DFT-PBEsol run on InGaNAs (R3m), (11-20) surface, 3.6 Å film finished: surface energy = 0.1 J/m²
DFT-PBE run on tetragonal PtCuAl4 (I422, #97), Cd_Al, site fraction 1/16 finished: a-axis lattice constant = 6.171 Å, lattice parameter c = 5.016 Å, average distance from the dopant site to its 15 nearest neighbors = 3.063 Å, change in average atomic volume = 1.605 %
HSEsol run on Al6Te3Se2S, ultrathin sheet (remark: doubtful) finished: electron affinity χ = 3.6 eV
DFT-PBEsol run on tetragonal Ta2NbC3 (I4/mmm, #139), O_i[0], calculated in a cell of 30 atoms finished: maximum change in position of a host atom = 0.319 Å
vdW-DF run on tetragonal Ir2ZnB2 (101) (I4/mmm, #139), 8.7-Å-thick slab (remark: doubtful: it includes the strain energy of another functional's geometry) finished: surface energy = 2.1 J/m²
RPBE run on rhombohedral ScInO3 (0001) (R-3, #148), 9.5-Å-thick slab finished: calculated energy band gap = 3.3 eV
rVV10 run on monoclinic BiTaS2Se2 (Cm, #8), ultrathin sheet, number of layers: 2 finished: calculated energy band gap = 0.0 eV
DFT-PBEsol run on rhombohedral ordered Mg0.5Zn0.5O (10-10) (R-3m, #166), 5.2-Å-thick slab finished: mean nearest-neighbour distance = 1.916 Å, separation of the film's two opposite outermost atomic planes = 6.137 Å, separation of the closest pair of atoms = 1.755 Å
PW91 run on tetragonal W2Ge3 (I4/mmm, #139), v_W[0], Ge-rich case, periodic cell with 25 atoms (remark: doubtful: it includes the strain energy of another functional's geometry) finished: defect formation enthalpy ΔHf = 1.1 eV
PET-MAD-S 1.6 (machine-learned potential) run on L10 PdPt (101) (P4/mmm, #123), 9.1-Å-thick slab finished: surface energy = 1.6 J/m²
DFT-PBEsol run on orthorhombic SrPtIn2 (Cmcm, #63) finished: a-axis lattice constant = 4.476 Å, lattice parameter b = 10.86 Å, lattice parameter c = 7.852 Å, crystal density = 8.914 g cm⁻³, mean nearest-neighbour distance = 2.847 Å, separation of the closest pair of atoms = 2.774 Å; vs experiment: a = 4.475, b = 10.91, c = 7.876 Å (powder, X-ray diffraction, on the paper's own axes)
DFT-PBE run on rhombohedral TiSn3S8 (R-3m, #166), Nb_Sn, site fraction 1/12 finished: a-axis lattice constant = 7.458 Å, lattice parameter c = 17.57 Å, average distance from the dopant site to its 6 nearest neighbors = 2.496 Å, change in average atomic volume = -0.130 %